At the r2SCAN meta-GGA level, Na3InI2Cl4 in P-1 (+3% biaxial strain in the (001) plane) (remark: without LO-TO splitting) shows a top zone-centre optical mode of 217 cm^-1.
According to DFT (PBEsol), Ca2Mg2AsS2Cl in Imm2 (with the lattice vectors of Ca2Mg2AsSe2Cl) (remark: without LO-TO splitting) has a top zone-centre optical mode of 275 cm^-1.
According to HISS, beta-zirconium monosilicide in Cmcm has a mean atomic volume of 17.3 Å³/atom. Experimentally, it has a volume of 17.49 Å³/atom (diffraction).
At the evGW@r²SCAN level, ZnSn3O4 in Pmm2 shows a computed bandgap energy of 1.18 eV.
According to vdW-DF2, Nb8Au in I4/mmm has a D(E) averaged from about 0.2 eV below to about 0.2 eV above EF of 0.987 states/eV per atom.
According to DFT (PBEsol), Zr2CO in R3m has a computed bandgap energy of 0.00 eV.
According to HSE06+D3(BJ), P2Se in P21/m has a computed min. direct gap of 0.901 eV and a hole effective mass (harmonic mean over directions) of 0.364 m_e.
At the WC level, HfZr3CN3 in P3m1 (remark: doubtful: it includes the strain energy of another functional's geometry) shows a formation energy of -1.60 eV/atom.
At the vdW-DF-cx level, KBaAgVSe4 in I-4 (remark: doubtful: it includes the strain energy of another functional's geometry) shows a formation energy of -0.94 eV/atom.
At the HSE06 hybrid DFT level, LaCoSi2 in Cmcm shows a net magnetization of 0.20 μ_B/atom.
According to PET-OMAD-S (machine-learned potential), HfTiZnGa in I-4m2 has an incompressibility of 115 GPa.
According to MACE-MPA-0 (machine-learned potential), TiPt6Pd in P4/mmm has an arithmetic mean of the Voigt and Reuss shear moduli of 82.13 GPa, an E_VRH of 221.0 GPa, a C11 of 350.8 GPa, a C12 of 150.5 GPa, a C13 of 206.7 GPa and a C33 of 316.4 GPa.
According to WC, Al5As4Sb in I-4 (ε_[001] = -1.6%, uniaxial) has a computed min. direct gap of 1.689 eV.
At the HSE06 hybrid DFT level, CuNi2Co3 in P4/mmm (remark: without LO-TO splitting) shows a top zone-centre optical mode of 282 cm^-1.
At the DFT (PBEsol) level, ZnHgS2 in Pmn21 shows a hole effective mass (harmonic mean over directions) of 0.175 m_e, an arithmetic mean of the Voigt and Reuss shear moduli of 15.82 GPa, an E_VRH of 43.26 GPa, a maximum phonon frequency at Γ (simulation cell) of 324.8 cm^-1, an enthalpy of mixing ΔH_mix from the P42/mnm end members ZnS and HgS of 32.88 meV per atom and a Poisson's ratio (Hill) of 0.368.
According to PBEsol+DMFT, FeGa2Te4 in P-42m (remark: not the ground state) has a highest long-lived on-site d-electron moment in the paramagnetic (PM) phase of 3.033 μB and an instantaneous d-shell moment (maximum over sites) of 3.118 μB.
At the PET-OMAD-S (machine-learned potential) level, Ta2WMoP4 in P3m1 shows a mean atomic volume of 14.8 Å³/atom.
At the DFT (PBEsol) level, Sr2TlIO6 in R3 shows a mean atomic volume of 16.8 Å³/atom.
At the LAK level, ZrTiTa2Ge2 in I4mm shows a D(E) averaged from about 0.4 eV below to about 0.4 eV above EF of 0.488 states/eV per atom.
According to DFT (PBEsol), BaAl2Se4 in Cccm has a mean atomic volume of 28.0 Å³/atom.
According to DSH, BeMg2Zn2Te5 in R3m (ε_[1-100] = +2.4%, uniaxial) has a computed min. direct gap of 3.026 eV.
According to PET-OMat-S (machine-learned potential), vacancy-ordered double perovskite cesium titanium bromide has a mean atomic volume of 37.8 Å³/atom.
According to DFT (PBEsol), SrAgSCl in P4/nmm (ε_[001] = -2.4%, uniaxial) (remark: doubtful) has an average high-frequency dielectric constant of 5.977 and a directionally averaged long-wavelength refractive index of 2.445.
At the r2SCAN meta-GGA level, Nb2RuAg in P4/mmm shows a D(E) averaged from about 0.2 eV below to about 0.2 eV above EF of 0.783 states/eV per atom and a mean Fermi speed of 4.982 10⁵ m/s.